Simulation summary

With DFT (PBEsol), we obtain for Ag (Fm-3m) a compression modulus of 120 GPa. In the lab, it shows a bulk modulus of 104 GPa (single crystal, 300 K, ultrasonic pulse-echo).
With DFT (PBE), we obtain for Al1 Ru2 Ti1 (Fm-3m) (fixed TiNi2Al cell) a compression modulus of 311 GPa.
Calculations on Co1 Cu1 Pt2 (P-6m2) with PET-OMat-S (machine-learned potential) yield a compression modulus of 199 GPa.
With DFT (r2SCAN), we obtain for Hf1 Pt1 Si1 (F-43m) a compression modulus of 174 GPa.
With MACE-MPA-0 (machine-learned potential), we obtain for L12 NbZn3 a compression modulus of 168 GPa.
Calculations on zincblende BP (F-43m) with PBE+D3 yield a compression modulus of 166 GPa. When it is measured, the bulk modulus is 173 GPa (zinc blende, elastic measurements).
With DFT (r2SCAN), we obtain for In4PN3 (P-43m) a compression modulus of 113 GPa.
With PET-OMat-S+D3(BJ) (machine-learned potential), we obtain for β-InSe (P63/mmc) (at p = 2 GPa) a compression modulus of 43 GPa. Measurements on InSe (γ, R3m) at ambient pressure find a bulk modulus of 24 GPa (single crystal, single-crystal XRD).
Calculations on Al3 As1 N1 P1 (P3m1) with PET-OMat-S (machine-learned potential) yield a compression modulus of 87 GPa.
Calculations on cubic perovskite PbZrO3 with CHGNet 0.3.0 (machine-learned potential) yield a compression modulus of 174 GPa. In experiments on PbZrO3 (Pbam), the bulk modulus is 102 GPa.
Calculations on Cd1 Hg6 Se3 Te4 (R3m) with PET-OMat-S (machine-learned potential) yield a compression modulus of 36 GPa.
Calculations on wurtzite CdSe with DFT (PBE) yield a compression modulus of 45 GPa. In the lab, it shows a bulk modulus of 54 GPa (polycrystal, 298 K).
With DFT (PBE), we obtain for Al1 B4 Nb1 (Pmmm) a compression modulus of 241 GPa.
Calculations on TaReMoP3 (Amm2) with PET-OMat-S (machine-learned potential) yield a compression modulus of 210 GPa.
With rigid-ion Morse (force field), we obtain for rock-salt CoO (Fm-3m) (remark: not the ground state) a compression modulus of 159 GPa. Experimentally, CoO (Fm-3m) has a bulk modulus of 180.93 GPa (rock salt, single crystal, 295 K, adiabatic, Hill average, ultrasonic pulse).
Calculations on Ga1 In2 N3 (I-4m2) with PET-OMat-S+D3(BJ) (machine-learned potential) yield a compression modulus of 140 GPa.
Calculations on L12 Pt3Ga (Pm-3m) with DFT (PBEsol) yield a compression modulus of 250 GPa.
With DFT (PBEsol), we obtain for Al1 In1 O3 (R32) a compression modulus of 194 GPa.
Calculations on ordered GaP0.6As0.4 (R3m) with DFT (PBE) yield a compression modulus of 70 GPa.
Calculations on Al4 S2 Se1 Te1 (P3m1) with PET-MAD-S 1.6+D3(BJ) (machine-learned potential) yield a compression modulus of 30 GPa.
With MACE-MPA-0+D3(BJ) (machine-learned potential), we obtain for Bi1 Li1 S4 Zn1 (I-4) (at p = 0.5 GPa) (remark: doubtful: it relaxed to a cell whose proportions differ from the given one's by over 8%) a compression modulus of 41 GPa.
Calculations on AsSe (Fm-3m) with DFT (PBE) yield a compression modulus of 71 GPa.
With SevenNet-l3i5 (machine-learned potential), we obtain for Ge6SSe5 (P2/m) a compression modulus of 56 GPa.
Calculations on ordered Sc0.8In0.2N (R-3m) with PET-MAD-S 1.6 (machine-learned potential) yield a compression modulus of 197 GPa.